First-principles data

Compound  Space group  System  Theory  Lattice parameter along the a axis [Å]  Mass density [g/cm³]  Nearest-neighbor distance averaged over all atoms [Å]  Shortest bond length from Se to its first coordination sphere [Å]  d_max from Se to its first coordination shell [Å]  experimental value
C12H6Se6  C2/c  at 4 GPa  r2SCAN+D3(BJ)  21.99  3.477  1.355  1.844  1.912  C12H6Se6 (C2/c): a = 24.64, b = 11.077, c = 5.64 Å (single crystal, 295.02 K, single-crystal X-ray diffraction, on the paper's own axes)